DFT results

compound  symmetry  system  method  remark  net magnetic moment μ [μB/atom]  experimental value
Co5Al4Ge  P4/mmm  -  r2SCAN+rVV10  -  0.18  -
Cu2CrAlO4  C2/m  -  AM05+U  -  0.00  -
L10 CoPd  -  -  r2SCAN+SOC  -  1.18  CoPd (alloy, Fm-3m): saturation moment per atom = 1.165 μB (magnetic induction)
beryllium manganese telluride (BeMn3Te4)  #8  -  TASK  -  0.00  -
Sr3Cr2O6  I4/mmm  -  HSE06  -  0.55  -
cobalt aluminum silicide (Co4Al3Si)  #229  -  r2SCAN+rVV10  -  0.21  -
LaEr2NC2  P-3m1  -  PBEsol  -  1.09  -
ordered Ti0.5Hf0.5Zn2  #216  -  r²SCAN  -  0.42  -
intermetallic Co2IrZn  #123  -  r²SCAN  -  1.16  -
rubidium manganese iodide (Rb2MnI4)  #139  -1.5% biaxial strain in the (001) plane  HSE06  -  0.00  -
intermetallic BaIr  #166  at 6 GPa  PBEsol  doubtful  0.00  -
Mn2NiPt9  P-3m1  +0.8% biaxial strain in the (0001) plane  r²SCAN  -  0.91  -